{"formula": "orthorhombic ZnTeO₃", "sg": "Pnma, orthorhombic", "xc": "r2SCAN meta-GGA", "V/N [Å3/atom]": 12.2, "experiment": "ZnTeO3 (Pbca): volume = 14.46 Å³/atom (diffraction)"}
{"formula": "Ca2MnO3", "sg": "Fddd", "xc": "r2SCAN+U", "V/N [Å3/atom]": 12.8}
{"formula": "monoclinic BaTiO₃", "sg": "C2, monoclinic", "xc": "r2SCAN meta-GGA", "V/N [Å3/atom]": 13.6, "experiment": "BaTiO3 (R3m): volume = 12.83 Å³/atom (diffraction)"}
{"formula": "orthorhombic SrMnOF₄", "sg": "Imma, orthorhombic", "xc": "r2SCAN+U", "V/N [Å3/atom]": 13.1}
{"formula": "orthorhombic La₆NiSn₂", "sg": "Immm, orthorhombic", "xc": "r2SCAN meta-GGA", "V/N [Å3/atom]": 32.1}
{"formula": "cubic BeCr₂Se₄", "sg": "Fd-3m, cubic", "xc": "r2SCAN meta-GGA", "V/N [Å3/atom]": 19.1}
{"formula": "Ti6Ni16Ge7", "sg": "Fm-3m", "xc": "r2SCAN meta-GGA", "V/N [Å3/atom]": 12.4}
{"formula": "Rb2FeF4", "sg": "I4/mmm", "xc": "HSE06 hybrid DFT", "V/N [Å3/atom]": 17.7}
{"formula": "rhombohedral LuAuO₂", "sg": "R-3m, rhombohedral", "xc": "HSE06 hybrid DFT", "V/N [Å3/atom]": 15.8}
{"formula": "triclinic HfNbSCl₇", "sg": "P-1, triclinic", "xc": "r2SCAN+rVV10", "V/N [Å3/atom]": 26.0}
{"formula": "cubic W₃Al", "sg": "Pm-3n, cubic", "xc": "DFT (PBE)", "V/N [Å3/atom]": 15.6}
{"formula": "monoclinic AgCrO₂(SO₄)", "sg": "P2₁/m, monoclinic", "xc": "r2SCAN+U", "V/N [Å3/atom]": 13.4}